Computed values

crystal; space group; system; functional; calculated band-gap energy [eV]; lab value
rorisite (CaFCl); -; +3% isotropic strain within the (001) plane; WC; 5.56; -
zinc-blende cadmium telluride; #216; -; LDA; 0.48; band gap 1.56 eV (bulk)
AgNi; #164; in the unit cell of RuNi; PBEsol; 0.00; -
Sc2AlN3; #139; -; PBE0; 2.02; -
GaAlBAs3; P3m1; +3% biaxial strain in the (11-20) plane; r²SCAN; 0.19; -
Ca3BN3; #123; -; HSE06@PBE; 1.63; -
NbTi3N4; #65; -; r²SCAN; 0.00; -
body-centered tetragonal indium; -; pressure: 1 GPa; PBE; 0.00; In (I4/mmm) at ambient pressure: band gap 0 eV (a metal, no gap)
InGaN2; #166; in the unit cell of ScGaN2; optB86b-vdW; 0.72; In0.5Ga0.5N (alloy, wurtzite, P63mc): band gap 1.75 eV (film, 295 K, optical absorption)
delta′-niobium mononitride; #194; +1.2% isotropic strain within the (0001) plane; PBEsol; 0.00; unstrained NbN (Fm-3m): band gap 0 eV (a metal, no gap)
GaAl2PN2; #156; -; PBEsol; 0.00; -
wurtzite gallium(III) nitride; #186; -0.75% isotropic strain within the (0001) plane; PBEsol+D3; 1.83; unstrained GaN (2H, P63mc): band gap 3.4 eV
calcite calcium carbonate; #167; -; LDA; 5.01; -
MgS (magnesium sulphide); #186; -; PBE; 3.39; -
cubic indium(III) phosphide; #216; -; LDA+SOC; 0.56; band gap 1.29 eV (zincblende, 300 K)
cubic strontium fluoride; -; -; PBE0@PBE; 9.92; -
rock-salt SrO; Fm-3m; -; HSE06@PBE; 5.02; band gap 5.7 eV
Al2Ir; #123; -; PW91; 0.00; -
Al2AsSb; #115; pressure: 2 GPa; GW (G0W0 from PBEsol); 1.25; -
AgGa; #187; -; PBE+D3; 0.00; -
antifluorite Li2Te; Fm-3m; -; GW (G0W0 from PBE); 3.78; -
Cu2Ge; #129; in the unit cell of Cu2Sb; PBEsol; 0.00; -
YGa2; #191; -2.25% isotropic strain within the (11-20) plane; optB86b-vdW; 0.00; unstrained YGa2 (C32, P6/mmm): band gap 0 eV (a metal, no gap)
InAlPAs; Pmm2; -; PBEsol; 1.01; -